compound  symmetry  system  method  remark  result  measured
trigonal ordered HfS1.5Se0.5  P3m1, no. 156  on the lattice of Mo2S3Se  PBE+D3(BJ)  -  density of states within about 0.2 eV of the Fermi energy 0.413 states/eV per atom  -
LiNbBr3  P63/mmc  -  GGA-PBE  -  elastic tensor component C11 27.34 GPa; elastic tensor component C12 29.51 GPa; elastic tensor component C13 9.07 GPa; elastic tensor component C33 46.66 GPa; elastic tensor component C44 -1.30 GPa  -
monoclinic CoFeK2Se4  C2, no. 5  -  MACE-MPA-0 (machine-learned potential)  -  formation enthalpy -0.6 eV per atom  -
trigonal Al2InSb3  P3m1, no. 156  -  PET-OMat-S (machine-learned potential)  -  atomic volume 32 A^3/atom  -
monoclinic Ti6CN5  P2/m, no. 10  +1.5% uniaxial strain along [010]  DFT-LDA  doubtful: the average over energy may be far from the value at the Fermi level itself, and can even change the other way  density of states within about 0.4 eV of the Fermi energy 0.395 states/eV per atom  -
hexagonal Na2S  P63/mmc, no. 194  at 2 GPa  DFT-LDA  -  atomic volume 18 A^3/atom  Na2S (Fm-3m) at ambient pressure: volume 23.39 Å³/atom (diffraction)
trigonal Ga4TeSeS2  P3m1, no. 156  -  rVV10  -  elastic tensor component C33 37.73 GPa; elastic tensor component C44 9.27 GPa  -
tetragonal SnCdCu2S4  I-42m, no. 121  on the lattice of Cu2CdSnSe4  PET-OMat-S+D3(BJ) (machine-learned potential)  -  frequency of the lowest Γ-point optical mode (negative values denote imaginary frequencies) 49.09 cm⁻¹  -
monoclinic Cd4ZrCaSb4  P2/m, no. 10  -1.5% biaxial strain in the (001) plane  GGA-PBEsol  -  maximum first-shell bond length around cadmium 3.183 Å; perpendicular strain ε⊥ along the (001) normal 1.923 %  -
RuNiCu  I4mm  +1.5% uniaxial strain along [100]  GGA-PBE  -  atomic volume 12 A^3/atom  -
trigonal TiMoC2  P3m1, no. 156  on the lattice of MoSiC2  r2SCAN meta-GGA  -  density of states within about 0.2 eV of the Fermi energy 0.494 states/eV per atom  -
monoclinic Al3Ga4ScN8  Pm, no. 6  -3% uniaxial strain along [100], other dimensions held  r2SCAN meta-GGA  -  direction-averaged hole mass mh (harmonic mean) 0.730 m0; strain energy per atom 11.32 meV atom⁻¹; uniaxial stress σ (positive in tension) -10.42 GPa  -